DFT-PBEsol run on NiAs-type chromium monotelluride (#194), collinear AFM, moments changing sign from one (0001) plane to the next finished: largest atomic spin magnetic moment = 3.128 Bohr magnetons, energy referenced to the state obtained from a ferromagnetic (FM) initial guess = 50.73 meV per Cr atom; vs expt.: CrTe (NiAs type, P63/mmc): ordered moment 2.45 μB (for Cr)
DFT-PBE run on orthorhombic tantalum chromium nitride (TaCrN2) (#44) (remark: doubtful) finished: spin polarisation near the Fermi level = 67.13 %, largest atomic spin magnetic moment = 0.941 Bohr magnetons
rev-vdW-DF2 run on HgPNI2 (Amm2) finished: heat of formation = 0.1 eV per atom
SevenNet-0 (machine-learned potential) run on monoclinic KCuH2O2 (#6) finished: frequency of the lowest Γ-point optical mode (negative values denote imaginary frequencies) = 26.26 1/cm
WC run on orthorhombic zirconium orthosilicate (#30), in the ZrTiO4 lattice finished: theoretical band gap = 3.0 eV; vs expt.: unstrained ZrSiO4 (I41/amd): band gap 7.1 eV (estimate from synchrotron-excited luminescence spectra)
DFT-PBEsol run on stannous oxide, free-standing 2D crystal, biaxial strain ε_∥ = +1% finished: electron affinity χ = 2.5 eV
optB88-vdW run on trigonal Sb4NBr (#156), in the Sb4NI lattice finished: DOS within ~0.4 eV of E_F = 0.445 states/eV per atom
MACE-MPA-0 (machine-learned potential) run on rhombohedral vanadium chromium aluminum oxide (VCr2AlO6) (#146) (remark: not the ground state) finished: atomic volume = 10 A^3/atom
PBEsol+D3(BJ) run on calomel (mercury(I) chloride) (remark: doubtful: it relaxed to a cell whose proportions differ from the given one's by over 8%) finished: theoretical band gap = 1.2 eV; vs expt.: band gap 3.5 eV
DFT (LDA) run on rhombohedral hafnium nickel silicide (HfNiSi4) (#166) finished: DOS within ~0.2 eV of E_F = 0.329 states/eV per atom
rev-vdW-DF2 run on trigonal ordered Cd0.5Zn0.5Se (#156) finished: relative energy vs. the R3m polymorph = 4.33 meV/atom
DFT-PBEsol run on tetragonal zirconium vanadium nitride (ZrVN2) (#123) finished: heat of formation = -1.4 eV per atom
PBE+D3(BJ) run on trigonal hafnia (#164) finished: unit-cell edge length a = 3.227 Å, c = 4.633 Å, density = 8.364 g/cm³, ⟨d_NN⟩ = 2.098 Å, shortest bond length from Hf to its first coordination sphere = 2.098 Å, maximum distance from Hf to its first-shell neighbors = 2.098 Å; vs expt.: HfO2 (tetragonal, P42/nmc): density 10 g/cm³
AM05 run on HfTa3C4 (Pm-3m) finished: DOS within ~0.2 eV of E_F = 0.273 states/eV per atom
DFT-PBEsol run on orthorhombic scandium indium aluminum nitride (Sc2In3AlN6) (#38) finished: atomic volume = 12 A^3/atom
GLLB-SC run on hexagonal ordered W0.5Mo0.5Se2 (#187), ε_biax = +2% in the (0001) plane finished: m_h* (harmonic average over directions) = 0.818 mₑ